Calculated properties

compound	symmetry	case	method	remark	calculated band gap [eV]	observed
Ru2Cl5Br	Amm2	-	PBE+D3(BJ)	-	0.00	-
AuScO2	P6_3/mmc, no. 194	-	HSE06	doubtful: the step to a band edge, which was taken from another method's bands, may not hold here	3.13	-
Mg2TiGeO6	R3, no. 146	-1% uniaxial strain along [0001]	LDA	-	3.30	-
β-manganese pyrovanadate	C2/m, no. 12	-2.4% uniaxial strain along [010]	PBE	doubtful: the gap is so narrow that the bands may be crossed or inverted	0.06	unstrained Mn2V2O7 (beta, monoclinic thortveitite-like, C2/m): band gap 1.75 eV (powder, UV-vis diffuse reflectance)
WN	P-6m2	on the lattice of NbN	PBE	-	0.00	-
Th2N2BrCl	P2_1/m, no. 11	+3% biaxial strain in the (001) plane, other dimensions held	LDA	-	2.67	-
AgSn	P6_3/mmc, no. 194	-	r2SCAN+D3(BJ)	-	0.00	-
MoSeTe	C2/m, no. 12	-	LDA	-	0.70	-
cubic barium titanate	-	at 3 GPa	HSE06	-	3.08	BaTiO3 (Pm-3m) at ambient pressure: band gap 3.41 eV (thermal gap from high-temperature equilibrium conductivity (above 600 C), conductivity minimum vs PO2)
2H-CuInO2	P63/mmc	-	LDA	-	0.23	-
Pb3ZrSn2O9	P4mm, no. 99	on the lattice of Pb3ZrTi2O9	optB88-vdW	-	1.97	-
SrCu2S2	I4/mmm	-	PBE0	-	2.84	-
BaK3	Fm-3m, no. 225	-	r²SCAN	-	0.00	-
In2GaAlO6	Cm	+2% biaxial strain in the (001) plane	HSE06@PBE	-	2.99	-
1T-tin diselenide	P-3m1, no. 164	-2% biaxial strain in the (0001) plane	GW (G₀W₀@PBE)	-	0.89	unstrained SnSe2 (1T layered hexagonal (trigonal), P-3m1): band gap 1.0 eV (optical absorption)
HfSnTe4	I-4, no. 82	+2.4% biaxial strain in the (001) plane	optB88-vdW	-	0.31	-
SbGaN2	P3m1, no. 156	-	PBEsol	doubtful: the gap is so narrow that the bands may be crossed or inverted	0.05	-
TiPS3	R-3, no. 148	-	PBE+D3(BJ)	-	0.00	-
LiAu2	Cmmm	-	PBEsol	-	0.00	-
alpha-beryllium chloride	-	+2% biaxial strain in the (100) plane	GW (G₀W₀@PBE)	-	9.15	-
nickel chromate	Cmcm, no. 63	-	PBE	doubtful: so small a gap may close between the k-points	0.05	-
AlBN2	P-6m2, no. 187	-	HSE06	-	3.63	-
selenium	P3_121, no. 152	+1.5% biaxial strain in the (0001) plane	HSE06@PBE	-	1.16	unstrained Se (P3121): band gap 1.85 eV
cubic BaNbO3	-	+1.5% shear strain between [110] and [001]	PBEsol	-	0.00	-